Calculated properties

* Sr3V(BO3)3 [R-3, no. 148], at a temperature of 600 K: r2SCAN+U lattice contribution to the thermal conductivity parallel to a 1.3 W/(m·K), lattice contribution to the b-axis thermal conductivity 1.3 W/(m·K), lattice thermal conductivity κ_l in the c direction 1.9 W/(m·K)
* CaAgP3O9 [P-1, no. 2], negative charge carriers (e⁻): HSE06+SOC thermopower at 900 K for a doping level of 1e+18 cm⁻³ -572 μV/K, thermopower at 900 K for a doping level of 1e+19 cm⁻³ -375 μV/K, thermopower at 900 K for a doping level of 1e+20 cm⁻³ -187 μV/K, thermopower at 900 K for a doping level of 1e+21 cm⁻³ -47 μV/K
* Pd3Ag2S [P4132, no. 213]: r2SCAN dω/dP of the highest-frequency phonon 6.4 cm-1/GPa, −∂ln ν/∂ln V for the topmost phonon mode 2.01, γ_min for phonon modes with ω ≥ 50 cm-1 0.6, bulk modulus of elasticity 124 GPa
* BaLaAgTeS2 [Cmcm, no. 63]: r2SCAN+rVV10 and r2SCAN centre of the most intense infrared absorption band 165 cm⁻¹, I_IR of the strongest band 677 km/mol, summed IR intensity ΣI_IR 1828 km/mol, max. polar LO freq. 258 cm⁻¹
* SrCoOSe [P63mc, no. 186]: r2SCAN 298 K rms displacement ⟨u_c²⟩^(1/2) of selenium atoms 0.096 Å, root-mean-square displacement of selenium perpendicular to the c axis at 298 K 0.091 Å
* arsenopyrite-type RhP2 [P21/c]: r2SCAN rms displacement of Rh along the a axis at 298 K 0.050 Å, root-mean-square displacement of rhodium atoms along b at 298 K 0.049 Å, 298 K rms displacement ⟨u_c²⟩^(1/2) of rhodium atoms 0.050 Å, rms displacement of P along the a axis at 298 K 0.060 Å, root-mean-square displacement of phosphorus atoms along b at 298 K 0.057 Å, 298 K rms displacement ⟨u_c²⟩^(1/2) of phosphorus atoms 0.059 Å
* AgMg2GaS4 [I-42m, no. 121]: r2SCAN total (electronic + ionic) dielectric constant 7
* Sr2Ca2Mg [I4/mmm, no. 139]: r2SCAN intrinsic resistivity at 300 K 22 μΩ cm
* rhombohedral barium bismuthate: HSE06+SOC intrinsic Seebeck coefficient at 600 K with DOS scattering -538 μV/K, intrinsic Seebeck coefficient at 900 K with DOS scattering -357 μV/K
* NdCrS3 [Pnma, no. 62], at a temperature of 600 K: r2SCAN Λ_median of heat-carrying phonons 17 nm, median heat-carrier speed 2.8 km/s, median heat-carrier lifetime 4.9 ps
* ScNiC2 [P4/nmm]: r2SCAN plasma energy ħω_p 3.9 eV, square root of the mean-square Fermi velocity 0.35 ×10⁶ m/s, logarithmic average phonon frequency ω_log 30 meV, root-mean-square phonon energy ħω_2 weighted by electron–phonon coupling 43 meV, electron-phonon coupling constant λ times mean square phonon energy 900 meV², energy below which phonons contribute 50% of the EPC constant λ 30 meV
* CaZnO2 [Pnma, no. 62]: r2SCAN specific heat at constant volume at 298 K 0.603 J/g·K
* K3(SeO4)F [I4/mcm, no. 140], negative charge carriers (e⁻): r2SCAN+SOC maximum S²σ/τ at 300 K 3.3 ×10¹⁰ W/(m K² s), maximum S²σ/τ at 600 K 8.8 ×10¹⁰ W/(m K² s), maximum S²σ/τ at 900 K 15 ×10¹⁰ W/(m K² s)
* Ti6C2N [P42/mnm, no. 136]: r2SCAN ρ_a(300 K) 32 μΩ cm, ρ (I ∥ c) at 300 K 21 μΩ cm
* Ca2ZnBiN [P4/mmm, no. 123]: r2SCAN 298 K rms displacement ⟨u_c²⟩^(1/2) of calcium atoms 0.097 Å, root-mean-square displacement of calcium perpendicular to the c axis at 298 K 0.091 Å, 298 K rms displacement ⟨u_c²⟩^(1/2) of zinc atoms 0.078 Å, root-mean-square displacement of zinc perpendicular to the c axis at 298 K 0.147 Å, 298 K rms displacement ⟨u_c²⟩^(1/2) of bismuth atoms 0.078 Å, root-mean-square displacement of bismuth perpendicular to the c axis at 298 K 0.098 Å
* SrHfO3 (strontium hafnate) [R-3c, no. 167]: r2SCAN theoretical direct gap E_g^dir 4.72 eV, theoretical band gap with SOC 4.62 eV [observed: SrHfO3 (Pnma): band gap 6.1 eV (film, spectroscopic ellipsometry); SrHfO3 (cubic perovskite, Pm-3m): band gap 6.1 eV]
* ZnPtF6 [P-31c, no. 163], at a temperature of 300 K: r2SCAN frequency at 50% cumulative lattice thermal conductivity 51 cm⁻¹, frequency at 90% cumulative lattice thermal conductivity 148 cm⁻¹
* marcasite-type cobalt diarsenide: r2SCAN+SOC (remark: The undoped crystal's own electrons and holes change the coefficient by 10 μV/K or more up to 10²¹ per cm³ at 300 K, up to 10²¹ at 600 K and up to 10²¹ at 900 K, and the second set's often at heavier doping and lower temperature too. Those values, of which some even have their sign reversed, hang on the overlap, and on giving electrons and holes the same relaxation time. r2SCAN can close a real gap. HSE06 gives these bands no gap) Seebeck coefficient along c at zero doping and T = 300 K -9 μV/K, Seebeck coefficient along c at zero doping and T = 600 K -18 μV/K, Seebeck coefficient along c at zero doping and T = 900 K -27 μV/K
* V3GaC [Cmcm, no. 63]: r2SCAN highest lattice vibrational frequency 699 cm⁻¹, centroid of the phonon DOS 317 cm⁻¹, Debye characteristic temperature from the first moment of the phonon spectrum 607 K, widest gap in the phonon density of states 278 cm⁻¹, phonon zero-point energy E_ZP 58.9 meV/atom, specific heat at constant volume at 298 K 0.429 J/g·K
* MgCd3O4 [Cmmm]: HSE06+SOC Seebeck coefficient at zero doping and T = 900 K -377 μV/K
* Cu2HgSnSe2S2 [Fmm2, no. 42]: r2SCAN+SOC (remark: The undoped crystal's own electrons and holes change the coefficient by 10 μV/K or more up to 10¹⁹ per cm³ at 300 K, up to 10²⁰ at 600 K and up to 10²⁰ at 900 K, and the second set's often at heavier doping and lower temperature too. Those values, of which some even have their sign reversed, hang on the gap, and on giving electrons and holes the same relaxation time. r2SCAN usually makes a gap too narrow. HSE06 gives these bands a gap of 0.54 eV) σ/τ (undoped, 300 K) 0.39 ×10¹⁸ per Ω m s, σ/τ (undoped, 600 K) 1.7 ×10¹⁸ per Ω m s, σ/τ (undoped, 900 K) 3.6 ×10¹⁸ per Ω m s
* orthorhombic arsenic: HSE06+SOC Seebeck coefficient along c at zero doping and T = 300 K 15 μV/K, Seebeck coefficient along c at zero doping and T = 600 K 34 μV/K, Seebeck coefficient along c at zero doping and T = 900 K 32 μV/K
* Ge4TeSe3 [R3m, no. 160], at a temperature of 300 K: r2SCAN+rVV10 force from third-order IFCs as % of that from second-order IFCs at classical thermal displacements 24, 4ph percentage of the scattering rate of heat-carrying modes 9, coherences' conductivity κ_C as a percentage of total lattice thermal conductivity 9
* delafossite CuInO2 [R-3m]: r2SCAN Frohlich mass (hole) 4.1 m_0, Fröhlich effective mass for electrons 0.50 m_0